We ran DFT (PBE) on NiRhCuAl in F4̄3m and found that its volume is 12.7 Å³ per atom. As measured, NbZn2 (P63/mmc) has a volume of 15.02 Å³/atom (diffraction). When NbZn2 in Fd-3m is calculated with MACE-MPA-0 (machine-learned potential), the volume is 15.2 Å³ per atom. When TaReS2Te2 in P-6m2 is calculated with rev-vdW-DF2, the volume is 21.5 Å³ per atom. We ran DFT-LDA on SrMg in Pm3̄m (P = 4 GPa) and found that its volume is 29.1 Å³ per atom. When L21 NbFe₂Al is calculated with DFT (PBEsol), the volume is 12.5 Å³ per atom. When MgAl2S4 (Pnma) is measured, the volume is 19.10 Å³/atom (diffraction). When MgAl2S4 in Fd-3m is calculated with PET-MAD-S 1.6 (machine-learned potential), the volume is 18.9 Å³ per atom. We ran PET-OMat-S (machine-learned potential) on Pd₆Ge₂Si in P6̄ and found that its volume is 15.2 Å³ per atom. We ran r2SCAN meta-GGA on TlNb₄O₅F in P4/mmm and found that its volume is 13.4 Å³ per atom. We ran DFT (PBEsol) on Fe₃Co₂Ni in Cmmm (-1.5% axial strain in the [100] direction) and found that its volume is 10.9 Å³ per atom. When HfZrTiN₃ in C2/m is calculated with DFT (PBEsol), the volume is 10.9 Å³ per atom. As measured, WN (P-6m2) has a volume of 10.23 Å³/atom (diffraction). When WN in P63mc (started as P63mc) is calculated with DFT (PBEsol), the volume is 10.0 Å³ per atom. We ran r2SCAN meta-GGA on AlIn3O6 in R3 (R3 order with 50% unlike pairs) and found that its volume is 11.6 Å³ per atom.